DFT results

Calculations on the (10-10) face of alpha-copper(I) gallium oxide (film thickness 6.0 Å) with DFT (PBEsol) yield a work function of 5.9 eV.
With r2SCAN meta-GGA, we obtain for the (100) surface of Hf6C3N2O (C2/m) (6.8 Å film) a work function of 2.4 eV.
Calculations on a (11-20) surface slab of AuBa3 (ca. 14 Å thick) with r2SCAN meta-GGA yield a work function of 2.4 eV.
Calculations on the (010) surface of Sc2Ru3Al (Cmmm) (13.1 Å film) with HSE06 hybrid DFT yield a work function of 4.2 eV.
Calculations on the (11-20) face of PdTiGe (P-6m2) (film thickness 6.4 Å) with rMS-RPBEl yield a work function of 4.2 eV.
With DFT (PBEsol), we obtain for the (10-11) face of In4NiPt2 (R-3m) (film thickness 3.6 Å) a work function of 4.1 eV.
With HSE06 hybrid DFT, we obtain for the (10-10) surface of HfNb2C3 (P-3m1) (11.0 Å film) (remark: doubtful) a work function of 4.2 eV.
With r2SCAN meta-GGA, we obtain for the (101) surface of Fe5Co3Pd2 (P4/mmm) (5.4 Å film) a work function of 4.2 eV.
Calculations on the (11-20) face of PtNiO3 (R-3) (film thickness 10.3 Å) with DFT (PBEsol) (remark: not the ground state; doubtful) yield a work function of 6.3 eV.
With vdW-DF, we obtain for the (100) surface of Ti2W2CN (I-4m2) (4.2 Å film) a work function of 3.5 eV.
With HSE06 hybrid DFT, we obtain for a (110) surface slab of Pd3NbZr4 (ca. 7 Å thick) a work function of 4.0 eV.
Calculations on the (10-10) face of RhGe4 (P3_121) (film thickness 14.3 Å) with WC yield a work function of 4.3 eV.
With rVV10, we obtain for an atomically thin sheet of W2TaS6 (Cm) (N = 2 layers) a work function of 5.8 eV.
Calculations on the (1 0 0) face of SnSc2O2 (I4/mmm) (film thickness 5.3 Å) with HSE06 hybrid DFT yield a work function of 3.6 eV.
Calculations on the (0 1 0) face of SrSb2 (P2_1/m) (film thickness 10.8 Å) with HSE06 hybrid DFT yield a work function of 3.8 eV.
With optB88-vdW, we obtain for the (010) surface of W3Mo2 (Fmmm) (8.9 Å film) a work function of 4.9 eV.
With DFT (PBEsol), we obtain for the (1 0 0) face of IrSrBN (P4/nmm) (film thickness 13.1 Å) a work function of 3.7 eV.
Calculations on the (11-20) face of Cu2Hf (P6/mmm) (film thickness 10.6 Å) with optB88-vdW yield a work function of 4.6 eV.
Calculations on the (1 0 0) face of AuY (Cmcm) (film thickness 11.1 Å) with TM yield a work function of 3.4 eV.
Calculations on an atomically thin sheet of tantalum(IV) selenide (TaSe2) (R-3m) (1L) with optB88-vdW yield a work function of 4.9 eV. Experimentally, TaSe2 (P63/mmc) has a work function of 5.5 eV (film, 4 layers, in-situ ultraviolet photoemission).
Calculations on the (0 1 0) face of W3Ta4 (Cm) (film thickness 6.4 Å) with r2SCAN meta-GGA yield a work function of 4.1 eV.
Calculations on a (001) surface slab of Ni2PtCo3 (ca. 10 Å thick, outermost cobalt exchanged for copper) with HISS (remark: doubtful: the run may have ended in a false, metastable or unconverged electronic or spin state) yield a work function of 4.1 eV.
With DFT-LDA, we obtain for the (11-20) surface of Ag3Al (R-3m) (5.8 Å film) a work function of 4.5 eV.
With optB88-vdW, we obtain for the (0 0 1) face of Pd3Ta (Pmmn) (film thickness 4.8 Å) a work function of 5.0 eV.